Crystal	Symmetry	Case	Functional	Theoretical band gap [eV]	experiment
GaAl3S6	Cm	(010) surface, 3.6 Å film	r²SCAN	2.07	-
ordered Sb2S1.5Te1.5	Cm, #8	free-standing 2D crystal, 2 monolayers	LDA	0.28	-
ZrGeSi4N8	F-43m, #216	-	PBE	2.92	-
ordered Sn0.5Ge0.5Se2	C2/m, #12	free-standing 2D crystal, 2 monolayers	HSEsol	0.68	-
FePt2Ni intermetallic	Pmm2, #25	-	TPSS	0.00	-
TlI	Fm-3m	(001) surface, 7.1 Å film	LDA	2.60	bulk TlI (Cmcm): band gap = 2.8 eV
ordered PbSe0.5Te0.5	R-3m, #166	(11-20) surface plane, film 8.9 angstroms in thickness	LDA	0.90	bulk PbSe0.5Te0.5 (alloy, Fm-3m): band gap = 0.3 eV (300 K, optical gap)
ordered Cd0.5Hg0.5S	P3m1, #156	(11-20) surface plane, film 4.2 angstroms in thickness	HSE06@PBE	2.78	-
Mn2P2As3Cl3	P31m, #157	free-standing 2D crystal, 2 monolayers	PBEsol	0.00	-
V2WTi intermetallic	Fm-3m, #225	(110) surface plane, film 8.7 angstroms in thickness	PBE	0.00	-
LiAuSn intermetallic	-	film, in (10-10) orientation,, thickness ~8 Å, Zn replacing the outermost Sn atoms	PBE	0.00	-
Li3Ga2AlO6	C2/m	(010) surface, 8.6 Å film	HSE06@PBE	4.35	-
BiTeI	P63mc	-	LDA	1.12	BiTeI (P3m1): optical gap = 0.39 eV (295 K, absorption)
titanium tin sulfide TiSnS4	Imma, #74	(110) surface plane, film 10.0 angstroms in thickness	HSE06	1.69	-
alpha-cristobalite SiO2	-	-	PBEsol	5.59	SiO2 (P3221): optical gap = 8.5 eV (the onset of absorption, not the exciton's peak, at 80 K, by optical absorption, on a single crystal)
ordered Mg0.5Cd0.25Zn0.25O	Pmm2, #25	-	r²SCAN	1.96	-
yttrium scandium indium nitride YScInN3	Imm2, #44	(010) surface plane, film 9.4 angstroms in thickness	HSE06	2.34	-
monoclinic Ag2CO3	-	(001) surface plane, film 9.8 angstroms in thickness	r²SCAN	1.42	bulk Ag2CO3 (monoclinic, P21/m): band gap = 2.36 eV (powder, UV-vis diffuse reflectance)
HfMoZrTi2N5	Cm	-	PBE	0.00	-
rock-salt CdS	-	(110) surface plane, film 5.7 angstroms in thickness	HSE06	0.00	bulk CdS (hexagonal (greenockite)): band gap = 2.42 eV (direct)
calcium magnesium hydride CaMgH4	P21/m, #11	-	HSE06@PBE	3.40	-
TiPt2S2Se4	-	free-standing 2D crystal	HSE06	1.38	-
ruthenium boride RuB2	-	film, in (100) orientation,, with a thickness of about 7 Å	LDA	0.00	-
KCaCO3F	P-6m2, #187	-	HSE06	6.23	-